According to HSE06, a Ca₂SeTe(112̄0) slab (#166) (4.4 Å slab) has a theoretical direct band gap of 3.130 eV.
At the PBE level, a (110) surface slab of SiO₂ (silica) (~11 Å thick, outermost O replaced by Se) shows a theoretical direct band gap of 2.786 eV.
According to PBEsol, the (100) surface of BaTeS2 (P-421m) (14.4 Å film) has a theoretical direct band gap of 1.234 eV.
At the HSE06 level, the (010) facet of TiO₂ (titanium dioxide) (#62) (5.5 Å slab) shows a theoretical direct band gap of 5.228 eV. As measured, bulk TiO2 (anatase, I41/amd) has a smallest direct gap of 3.5 eV.
At the GLLB-SC level, a fluorite cadmium fluoride(110) slab (#225) (7.5 Å slab) shows a theoretical direct band gap of 6.590 eV. As measured, bulk CdF2 (Fm-3m) has a smallest direct gap of 8.7 eV.
At the PBEsol level, a ScGaO₃(100) slab (#12) (6.3 Å slab) shows a theoretical direct band gap of 3.648 eV.
At the HSE06@PBE level, an atomically thin sheet of InSbSe₃ (#160) (1 monolayer) shows a theoretical direct band gap of 1.721 eV. In experiments on bulk InSbSe3 (Pnma), the band gap is 0.92 eV (optical measurement).
According to GLLB-SC, tungstenite (tungsten disulfide) (#194) has a theoretical direct band gap of 2.193 eV. In experiments on it, the smallest direct gap is 1.97 eV (roughly, as the A exciton's energy, at an unstated temperature, by spectroscopic ellipsometry, on exfoliated multilayer flakes).
According to HSE06@PBE, an atomically thin sheet of GaSe (gallium selenide) (#187) (4 layers thick) has a theoretical direct band gap of 1.820 eV. Experiment gives bulk GaSe (2H epsilon layered hexagonal, P-6m2) a smallest direct gap of 2.02 eV (300 K, optical absorption).
According to HSE06@PBE, an AlInO₃(101̄0) slab (#194) (11.4 Å slab) has a theoretical direct band gap of 3.031 eV.
According to PBE, an In₃P₂As(010) slab (#44) (12.8 Å slab) has a theoretical direct band gap of 0.741 eV.
At the HSE06 level, an atomically thin sheet of Sb₂Se₃ (antimony selenide) (#62) (2 layers thick) (remark: doubtful: the step to a band edge, which was taken from another method's bands, may not hold here) shows a theoretical direct band gap of 1.364 eV. In the lab, bulk Sb2Se3 (Pnma) shows a smallest direct gap of 1.22 eV.
According to PBE, the (11-20) surface of In3As2Sb (P3m1) (4.4 Å film) has a theoretical direct band gap of 1.680 eV.
At the PBEsol+D3 level, Zn₃SeTe₂ (#156) shows a theoretical direct band gap of 0.719 eV.
At the r²SCAN level, a 6H-zinc sulfide(101̄0) slab (10.8 Å slab) shows a theoretical direct band gap of 1.591 eV. Experiment gives bulk ZnS (6H, P63mc) a band gap of 3.84 eV.
According to HSE06@PBE, a SnGeO₄(100) slab (#113) (9.2 Å slab) has a theoretical direct band gap of 3.340 eV.